First-principles data

MACE-MPA-0 (machine-learned potential) predicts that KRbSe (space group Pnma) has a formation energy of -1.08 eV per atom.
MS0 predicts that In4N3As (space group Pmm2) has a formation energy of 0.13 eV per atom.
PET-OMat-S+D3(BJ) (machine-learned potential) predicts that AcLi2NaP2 (space group P-3m1) has a formation energy of -0.97 eV per atom.
PBEsol+D3 predicts that Sr2LiNSe (space group P4/mmm) has a formation energy of -1.43 eV per atom.
BLYP gives In5P2N2Sb (space group Cm) (remark: doubtful: it includes the strain energy of another functional's geometry) a formation energy of 0.10 eV per atom.
SCAN+rVV10 predicts that BiSeI (space group P63mc) has a formation energy of -0.49 eV per atom. Measurements on BiSeI (Pnma) find a formation enthalpy of -102.4 kJ/mol (powder, 298 K, EMF with an ionic-liquid electrolyte).
DFT (LDA) predicts that Ca6Se3Te2S (space group C2/m) (remark: doubtful: it includes the strain energy of another functional's geometry) has a formation energy of -1.96 eV per atom.
PET-OMAD-S (machine-learned potential) predicts that Al3B3P4As2 (space group P3m1) has a formation energy of -0.15 eV per atom.